Calculated properties

| formula | symmetry | system | functional | remark | top optical phonon [cm⁻¹] | lab value |
|---|---|---|---|---|---|---|
| Ta3P5 | Cmcm, no. 63 | (010) plane strained biaxially by +3% | PET-MAD-S 1.6 (machine-learned potential) | without LO-TO splitting | 447 | - |
| trigonal silver(I) dicyanamide | P3121, no. 152 | [0001], [11-20] shear strain component = +6.75% | DFT (PBEsol) | without LO-TO splitting | 2376 | - |
| SrNiSiN | P4/nmm, no. 129 | - | SevenNet-0 (machine-learned potential) | doubtful: it relaxed to a cell whose proportions differ from the given one's by over 8%; without LO-TO splitting | 749 | - |
| MgScCuSn | F-43m | - | r2SCAN meta-GGA | without LO-TO splitting | 228 | - |
| ThOsH6 | R-3m, no. 166 | (10-10) plane strained biaxially by +1% | r2SCAN meta-GGA | without LO-TO splitting | 2113 | - |
| β-hafnium nitride bromide | R-3m, no. 166 | - | CHGNet 0.3.0+D3(BJ) (machine-learned potential) | without LO-TO splitting | 404 | - |
| Ti5Cr | P-1, no. 2 | - | r2SCAN meta-GGA | without LO-TO splitting | 268 | - |
| L12 Pt3Al | - | (110) plane strained biaxially by +1.6% | HISS+SOC | without LO-TO splitting | 220 | - |
| YbNi4Cd | F-43m, no. 216 | (111) plane strained biaxially by -1% | SevenNet-0 (machine-learned potential) | without LO-TO splitting | 275 | - |
| K4Na2PAs | P-6m2, no. 187 | - | PET-OMat-S (machine-learned potential) | without LO-TO splitting | 163 | - |
| hexagonal diamond elemental silicon | P63/mmc, no. 194 | under uniaxial strain of +1% in the [0001] direction, other dimensions fixed | WC | without LO-TO splitting | 506 | unstrained Si (4-layer polytype, P63/mmc): highest zone-centre phonon 516 cm⁻¹ (powder, Raman at room temperature) |
| BaRh2Sn | R-3m, no. 166 | - | HSE06 hybrid DFT | without LO-TO splitting | 206 | - |